DFT results

## La2NiMnO6 (P63/mmc)
r2SCAN+rVV10 results
magnetic moment: 0.50 μB per atom
experiment: La2NiMnO6 (P21/c): saturation moment per atom = 0.439 μB (polycrystal, 5 K, magnetization up to 5 T)

## K₂MgCdF₆ (P4/mmm, #123)
r2SCAN meta-GGA results
heat of formation: -3.12 eV per atom

## Nb₂O₃I₄ (C2, #5)
r2SCAN+rVV10 results
calculated energy gap: 0.79 eV

## BaGe₂ (P3̄m1, #164)
r2SCAN meta-GGA results
magnetic moment: 0.00 μB per atom

## CaMn₃Si₂ (P6/mmm, #191)
r2SCAN meta-GGA results
heat of formation: -0.34 eV per atom

## TlTaWO₆ (Ima2, #46)
PET-MAD corrected by r2SCAN results
average coefficient of linear thermal expansion between 300 K and 1200 K from MD simulations using a DFT-corrected machine-learning potential: 2.7 ppm/K
absolute value of the average linear CTE (300–1200 K): 2.7 ppm/K

## Mn₂Co₅Sb (I4₁/amd, #141), transition: Curie
PBE force theorem results
force-theorem Weiss temperature: 1169 K
magnon bandwidth from the magnetic force theorem: 745 meV
spin-wave stiffness D from the magnetic force theorem: 418 meV Å²

## Ba₂La₆O₁₁ (P3̄m1, #164)
HSE06 hybrid DFT results
calculated lowest direct bandgap: 4.79 eV

## BaMnS₂ (P4/nmm, #129)
r2SCAN+rVV10 results
mean atomic volume: 24.5 Å3/atom

## ZrGa₄ (I4/mmm, #139), spin-unpolarized
DFT (PBE) results
mean atomic volume: 18.0 Å3/atom

## LiCaC₂N (P1, #1)
r2SCAN meta-GGA results
calculated lowest direct bandgap: 3.07 eV

## BaAg₄Cd (P6̄m2, #187)
r2SCAN meta-GGA results
mean atomic volume: 23.4 Å3/atom

## LiSb(BF4)F3 (Pmn21)
DFT (PBE) results
mean atomic volume: 16.5 Å3/atom

## CaRu₃B₂ (P6/mmm, #191)
r2SCAN meta-GGA results
remark: the magnetic order is undecided
magnetic moment: 0.27 μB per atom

## Ba₂HfSnO₆ (P4/mmm, #123)
HSE06 hybrid DFT results
calculated energy gap: 5.09 eV

## CsCuTe₄ (Pnnm, #58)
HSE06 hybrid DFT results
calculated energy gap: 0.00 eV

## CoZn (Pm3̄m, #221)
DFT (PBE) results
heat of formation: 0.05 eV per atom

## GeTa2O6 (Cc)
DFT (PBE) results
calculated energy gap: 2.51 eV

## Rh2O3(II)-type In₂O₃
r2SCAN+rVV10 results
mean atomic volume: 12.2 Å3/atom
experiment: In2O3 (R-3c): volume = 12.61 Å³/atom (diffraction)

## LiAuS (Cmme, #67), start: r²SCAN
G0W0 from r2SCAN results
min. Eg^dir (G0W0, r2SCAN start): 3.10 eV
smallest vertical gap minus band gap by single-shot GW on r2SCAN orbitals: 0.63 eV

## BeSiN₂ (P4̄m2, #115)
DFT (PBE) results
density ρ: 3.21 g/cm3
atomization energy per atom: 5.90 eV per atom
experiment: BeSiN2 (wurtzite, P63mc): density = 3.24 g/cm³ (calculated from lattice parameters, X-ray)

## K₂NbVN₄ (Pmma, #51)
r2SCAN+rVV10 results
heat of formation: -0.97 eV per atom

## GaPoI (R3m, #160)
r2SCAN+rVV10 results
mean atomic volume: 36.4 Å3/atom

## CaMo6Se2S6 (R-3)
r2SCAN meta-GGA results
remark: the magnetic order is undecided
maximum local magnetic moment: 0.12 μ_B
Js: 0.05 T
absolute DOS spin polarization at EF: 15 %
lowest energy among non-FM spin configurations, referenced to FM: 1 meV per magnetic atom

## half-Heusler LiInSn (F4̄3m, #216)
r2SCAN+rVV10 results
heat of formation: -0.29 eV per atom

## RbIrF₅ (P4/mmm, #123)
r2SCAN meta-GGA results
magnetic moment: 0.00 μB per atom

## MnFe₂O₄ (Imma, #74)
PBE+U results
mean atomic volume: 11.3 Å3/atom
experiment: MnFe2O4 (Fd-3m): volume = 10.96 Å³/atom (diffraction)

## ZrMnCoPt (F-43m)
r2SCAN meta-GGA results
maximum local magnetic moment: 4.08 μ_B
Js: 1.10 T
absolute DOS spin polarization at EF: 89 %
lowest energy among non-FM spin configurations, referenced to FM: 101 meV per magnetic atom

## CsMn(CN)₃ (Fm3̄m, #225)
r2SCAN meta-GGA results
maximum local magnetic moment: 3.11 μ_B
Js: 0.00 T

## ThSeS (P-62m)
r2SCAN+rVV10 results
first-stage gravimetric selenium release capacity: 23.0 %

## K2FeO4 (Fd-3m)
r2SCAN+U results
heat of formation: -1.26 eV per atom
experiment: K2FeO4 (Pnma): formation enthalpy = -1027 kJ/mol

## WO₃ (Fd3̄m, #227)
r2SCAN meta-GGA results
density ρ: 5.73 g/cm3
energy above the lowest-energy combination of other phases: 50 meV per atom
atomization energy per atom: 6.39 eV per atom
experiment: WO3 (P21/c): density = 7.16 g/cm³ (crystalline, approximate), cohesive energy = 2439.8 kJ/mol (standard enthalpy of atomisation at 298 K)